Calculated properties

compound & symmetry & functional & average volume per atom [Å^3/atom] & experiment \\
\hline
BaC$_{4}$O$_{4}$ & I4/mcm & r2SCAN & 14.0 & volume = 13.94 Å³/atom (diffraction) \\